Formula & Space group & Case & Theory & Remark & Result & experimental value \\
\hline
AuCaGe$_{2}$ & Cmcm, orthorhombic & - & PET-MAD-S 1.6 (machine-learned potential) & - & volume 22 Å^3/atom & - \\
β-CuCNS & R3m, rhombohedral & +1.6% strain applied along the [11$\bar{2}$0] axis & HSE06+BSE & - & E$_{b}$ (lowest direct exciton) 0.422 eV; energy of the lowest optically active exciton 3.224 eV; index of refraction n at a wavelength of 589 nm accounting for electron-hole attraction 2.319 & - \\
Sn$_{2}$PbSe$_{3}$ & P$\bar{3}$m1, trigonal & - & vdW-DF2 & - & lowest zone-centre optic mode frequency (negative when imaginary) -44.36 cm-1 & - \\
Cu$_{7}$Ir$_{3}$ & Cm, monoclinic & - & PBEsol & - & ΔE$_{f}$ 0.1 eV/atom & - \\
Ti$_{2}$NbCr$_{3}$N$_{6}$ & P3m1, trigonal & - & PBEsol & - & magnetization M 0.6 μ_B/atom & - \\
TiTa2Ge6 & C222 & +2.4% uniaxial strain along [001] & revTPSS & - & average DOS within approximately ±0.2 eV of the Fermi level 0.275 states/eV per atom & - \\
C$_{6}$H$_{6}$AlIO$_{2}$ & P$\bar{1}$, triclinic & - & r2SCAN+D3(BJ) & - & theoretical minimum direct band gap 3.386 eV & - \\
AlCuTi$_{4}$ & P4/mmm, tetragonal & - & LDA & doubtful: it includes the strain energy of another functional's geometry & ΔE$_{f}$ -0.2 eV/atom & - \\
Co3Pd2 & R-3m & no spin & r2SCAN & - & volume 12 Å^3/atom & - \\
CaAgAs & P-62m & - & r2SCAN & - & elastic-constant Debye temperature T$_{D}$ 315.5 K & Debye temperature = 278 K (single crystal, calorimetric, low-temperature Cp/T fit with T^3 and T^5 terms) \\
BTe$_{3}$O$_{3}$F$_{15}$ & P6$_{3}$/m, hexagonal & - & GW (G0W0@r2SCAN) & - & theoretical minimum direct band gap 9.096 eV & - \\
AlGaSb$_{2}$ & R3m, rhombohedral & - & PBEsol & - & hole conductivity effective mass (directional harmonic mean) 0.078 m_e & - \\
Rb2O & Fm-3m & on the lattice of K2O & r2SCAN & - & avg. NN distance r$_{NN}$ 2.756 angstrom; average nearest-neighbor distance at the 4-coordinate Rb site 2.756 angstrom & - \\
Sn$_{6}$SiGe$_{3}$ & Imm2, orthorhombic & - & r2SCAN+SOC & - & average DOS within approximately ±0.2 eV of the Fermi level 0.068 states/eV per atom & - \\
lithium aluminum disulfide & R3m, rhombohedral & - & r2SCAN & - & hole conductivity effective mass (directional harmonic mean) 0.734 m_e; median of the energy distribution of optical transitions 7.431 eV & - \\
NiCu$_{3}$V$_{12}$ & I4/mmm, tetragonal & - & r2SCAN+rVV10 & - & average DOS within approximately ±0.4 eV of the Fermi level 1.021 states/eV per atom & - \\
PdZr$_{2}$S$_{6}$ & P$\bar{1}$, triclinic & in the Ti$_{2}$PdS$_{6}$ lattice & HSE06+D3 & doubtful & hole conductivity effective mass (directional harmonic mean) 0.835 m_e & - \\
MoTlO4 & Cmmm & - & HSEsol & - & maximum site-projected spin moment 0.899 μ_B & - \\
Ba2PdNiSb2 & P-6m2 & - & PBEsol+DMFT & - & largest lasting magnetic moment of any d shell in the paramagnetic regime 0.513 μ_B; maximum short-time (τ = 0) d-shell moment 0.992 μ_B; quasiparticle mass renormalization 2.403 & - \\
PtTi$_{5}$ & Cmmm, orthorhombic & +1% strain applied along the [010] axis & r2SCAN & - & average DOS within approximately ±0.2 eV of the Fermi level 1.144 states/eV per atom; energy relative to the unstrained structure 0.491 meV/atom; uniaxial stress (tension positive) 1.470 GPa & - \\
Ca4GeTe2S3 & C2 & - & HSE06 & - & lattice parameter along the a axis 13.25 angstrom; b lattice parameter 6.063 angstrom; lattice parameter c 9.377 angstrom; ρ 3.629 g/cm^3; avg. NN distance r$_{NN}$ 2.768 angstrom; conventional unit cell angle β 134.8 ° & - \\
Pb$_{2}$Tl$_{2}$KCs & P4mm, tetragonal & - & PET-MAD-S 1.6 (machine-learned potential) & - & ΔE$_{f}$ -0.2 eV/atom & - \\
CuAg$_{4}$CoW$_{2}$ & P4/mmm, tetragonal & - & r2SCAN & - & volume 15 Å^3/atom & - \\
ZrTe$_{3}$Se & Ama2, orthorhombic & - & optB88-vdW & - & volume 31 Å^3/atom & - \\
MgCdSeTe & Pmn2$_{1}$, orthorhombic & in the HgMgSeTe lattice & LDA & - & hole conductivity effective mass (directional harmonic mean) 0.491 m_e & - \\
Al$_{4}$NAsSb$_{2}$ & P3m1, trigonal & - & OFR2 & - & theoretical band-gap energy 0.0 eV & - \\
Bi$_{2}$FeZr$_{6}$ & P$\bar{6}$2m, hexagonal & - & r2SCAN+rVV10 & - & ΔE$_{f}$ -0.3 eV/atom & - \\
MgSr$_{2}$O$_{2}$I$_{2}$ & C2/m, monoclinic & - & DD-r2SCANH & doubtful: the step to a band edge, which was taken from another method's bands, may not hold here & theoretical band-gap energy 5.6 eV & - \\
Zn3SeTe2 & I-4m2 & - & HSE06 & - & theoretical minimum direct band gap 2.083 eV & - \\
BaPbTiNbO6 & I4/mmm & - & PBEsol+DMFT & - & largest lasting magnetic moment of any d shell in the paramagnetic regime 0.164 μ_B; maximum short-time (τ = 0) d-shell moment 1.454 μ_B; quasiparticle mass renormalization 1.231 & - \\
NiRbF$_{6}$ & R$\bar{3}$m, rhombohedral & in the RbPdF$_{6}$ lattice & r2SCAN & - & magnetization M 0.1 μ_B/atom & - \\
C$_{8}$H$_{6}$BrN$_{3}$O$_{2}$ & P$\bar{1}$, triclinic & under biaxial strain of +1.2% in the (001) plane & r2SCAN+D3(BJ) & - & maximum distance from Br to its first-shell neighbors 1.895 angstrom; strain component in the direction normal to (001) -0.872 % & - \\